Simulation summary

Formula	Space group	Case	expt.	Theory	Calculated smallest direct gap [eV]
HfGeSi2O8	Cmm2	-	-	GW (G0W0 from PBE)	4.890
alpha-Zn3P2	P42/nmc	-2% uniaxial strain along [110]	unstrained Zn3P2 (tetragonal, P42/nmc): band gap = 1.5 eV (direct)	HSE06@PBE	1.010
ordered In₀.₅Ga₀.₅N	P3m1	-	In0.5Ga0.5N (alloy, wurtzite, P63mc): band gap = 1.75 eV (film, 295 K, optical absorption)	GW (G0W0 from PBE)	0.895
SrLi₄Se₂Br₂	P4/mmm	-	-	PBEsol	2.572
AlGaO₃	Cm	ε = +1.6% along [001], all other strain components zero	AlGaO3 (alloy, R-3c): band gap = 6.45 eV (film, XPS energy-loss onset)	HSEsol	4.981
3C-silicon carbide	-	-	smallest direct gap = 6.0 eV (cubic, 300 K)	PBEsol0	6.459
TaBiSr₂O₆	R3̄	+1% equibiaxial strain in (0001)	-	optB88-vdW	2.487
cadmium chloride	R3̄m	under uniaxial strain of +1% in the [112̄0] direction	unstrained CdCl2 (R-3m): band gap = 6.4 eV (single crystal, near-normal-incidence reflectance)	HSE06@PBE	4.873
ZnSnSeTe	P3m1	-	-	HSE06	1.742
HfSSe	P3̄m1	-	-	B3LYP	2.090
BiNaTe₂	R3̄m	-	-	r²SCAN	1.665
NaAsNBr	R3m	-	-	r2SCAN+D3(BJ)	1.737